First-principles data

| formula | space group | case | functional | remark | ω_max(Γ) [cm^-1] | lab value |
|---|---|---|---|---|---|---|
| molybdenum tungsten nitride (Mo3WN2) | Pmm2 | -1% [001] uniaxial strain | r2SCAN | without LO-TO splitting | 592 | - |
| C15 TaV2 | Fd-3m | -2% [110] uniaxial strain | HISS | without LO-TO splitting | 307 | - |
| thallium cadmium rhodium chloride (TlCdRhCl6) | P312 | (10-10) plane strained biaxially by -0.5% | PET-OMAD-S (machine-learned potential) | without LO-TO splitting | 314 | - |
| In4GaP2Sb3 | R3m | - | PBEsol | without LO-TO splitting | 306 | - |
| CdZn3Se3Te | Cm | -1.5% [001] uniaxial strain | HSE06 | without LO-TO splitting | 199 | - |
| B3 MgTe | - | -2% [110] uniaxial strain | r2SCAN | without LO-TO splitting | 243 | unstrained MgTe (phase not stated): zone-centre TO phonon = 235 cm⁻¹ (300 K, Raman spectroscopy) |
| CuIn5 | P4/mmm | - | HSE06 | without LO-TO splitting | 120 | - |
| Fr6H2BrCl3 | Cm | (100) plane strained biaxially by -3% | r2SCAN | without LO-TO splitting | 578 | - |
| intermetallic NbRu3RhAl3 | Amm2 | - | MACE-MPA-0 (machine-learned potential) | without LO-TO splitting | 301 | - |
| Ga4SiGe3O14 | R-3m | - | r2SCAN | without LO-TO splitting | 996 | - |
| cadmium lead selenide (Cd3PbSe4) | R3m | at the lattice parameters of Cd3HgSe4 | PBEsol | without LO-TO splitting | 212 | - |
| Ca4TeSeF4 | Cmmm | (001) plane strained biaxially by +2% | r2SCAN | without LO-TO splitting | 376 | - |
| intermetallic Rh2ZnAl | P4/mmm | - | PBEsol | without LO-TO splitting | 347 | - |
| Mg2SiO4 | P-3m1 | - | r2SCAN | without LO-TO splitting | 983 | Mg2SiO4 (Fd-3m): highest zone-centre phonon = 834 cm⁻¹ (Raman) |
| sodium silver fluoride (NaAgF2) | P6_3/mmc | - | vdW-DF | without LO-TO splitting | 367 | - |
| Ga4AsSb3 | Pmm2 | at the lattice parameters of In4AsSb3 | r2SCAN | without LO-TO splitting | 182 | - |
| BiGaSb2S6 | R3m | - | SevenNet-l3i5+D3(BJ) (machine-learned potential) | without LO-TO splitting | 309 | - |
| intermetallic RhPd2Sn | P4/mmm | - | PBEsol | without LO-TO splitting | 220 | - |
| aluminum telluride (AlTe) | Fm-3m | - | PET-OMAD-S (machine-learned potential) | without LO-TO splitting | 161 | - |
| intermetallic AgPdGa | P-6m2 | - | HSE06 | without LO-TO splitting | 209 | - |
| Na6OTe2 | Fm-3m | - | r2SCAN+D3(BJ)-ATM | without LO-TO splitting | 443 | - |
| intermetallic Ta3Mg | P4/mmm | at the lattice parameters of Ta3In | HISS | without LO-TO splitting | 298 | - |
| BiSeO | I4/mmm | +1% [001] uniaxial strain | r2SCAN | without LO-TO splitting | 398 | - |
| SrNbSbO6 | Cm | - | r2SCAN | without LO-TO splitting | 847 | - |
| platinum cobalt oxide (PtCoO2) | R-3m | - | r2SCAN | without LO-TO splitting | 732 | highest zone-centre phonon = 728 cm⁻¹ (delafossite, A1g, highest of Raman-active modes only, Raman scattering) |
| Li2InAlS2Se2 | C2 | - | HSE06 | without LO-TO splitting | 429 | - |
| Zn3N2 | P-3m1 | - | r2SCAN | without LO-TO splitting | 414 | - |
| strontium zirconium titanium oxide (Sr2ZrTiO6) | C2/m | (001) plane strained biaxially by +1.6% | r2SCAN | without LO-TO splitting | 798 | - |
| intermetallic Ag4Cd | Immm | at the lattice parameters of Ag4Zn | PBEsol | without LO-TO splitting | 187 | - |
| strontium oxide (SrO2) | Cmcm | - | PBEsol | without LO-TO splitting | 900 | SrO2 (I4/mmm): highest zone-centre phonon = 865 cm⁻¹ (powder, Raman) |
| L12 TaCo3 | - | - | EAM (force field) | without LO-TO splitting | 285 | - |
| intermetallic Li4Cu | I4/mmm | - | r2SCAN | without LO-TO splitting | 350 | - |